Crystal, Space group, System, Theory, Remark, Calculated bandgap energy [eV], observed
Cu3P, Pm-3m, -, HISS, -, 1.60, -
monoclinic HfPbSiO₅, "C2/c, no. 15", -, LDA, -, 3.39, -
tetragonal Pd₈Mn, "I4/mmm, no. 139", -0.5% biaxial strain in the (110) plane, HSE, -, 0.00, -
tetragonal Al₂CoIr₂FeTa₂, "P4̄m2, no. 115", -, HSE, doubtful, 0.28, -
tetragonal VO, "P4/nmm, no. 129", -, HSE, -, 0.00, -
triclinic InCuMg₂Se₄, "P1, no. 1", Cm order with 46% unlike pairs, r²SCAN, -, 0.24, -
rocksalt RbH, "Fm3̄m, no. 225", -, HSE06@PBE, -, 3.86, "optical gap = 4.91 eV (at an unstated temperature, by optical transmission)"
tetragonal Mo₅W₄Nb, "P4/mmm, no. 123", -, HSE12, -, 0.00, -
rhombohedral InGdS₂, "R3̄m, no. 166", -, HSE, -, 1.62, -
KNiGaF6, P312, spins up-up-down, r²SCAN, -, 3.60, -
trigonal BiSnIn₂Au, "P3m1, no. 156", +1.5% biaxial strain in the (0001) plane, HSE12s, -, 0.00, -
trigonal Sn₂Ti₂S₅Se₃, "P3m1, no. 156", at 2 GPa, HSE06+D3, -, 0.64, -